Simulation summary

* Mg3ZnCd2S3Se3 (#8), +3% uniaxial strain along [010]: r²SCAN mean electron mass 0.19 m_e
* MoSeTe (#187), +1% biaxial strain in the (0001) plane: DFT-LDA energy relative to the unstrained cell 2.722 meV/atom, mean in-plane stress, positive in tension 1.927 GPa
* phi-AgIn2, +1.6% biaxial strain in the (001) plane: GGA-PBE (remark: doubtful: the k-mesh, or the interpolation on it, may be too coarse) density of states within about 0.2 eV of the Fermi level 0.439 states/eV per atom, energy relative to the unstrained cell 2.437 meV/atom, mean in-plane stress, positive in tension 0.854 GPa
* wurtzite BN: GW (G0W0@PBEsol) calculated smallest direct gap 10.14 eV; vs experiment: BN (hexagonal (layered), P63/mmc): smallest direct gap 6.42 eV (film, 300 K, photocurrent excitation spectroscopy)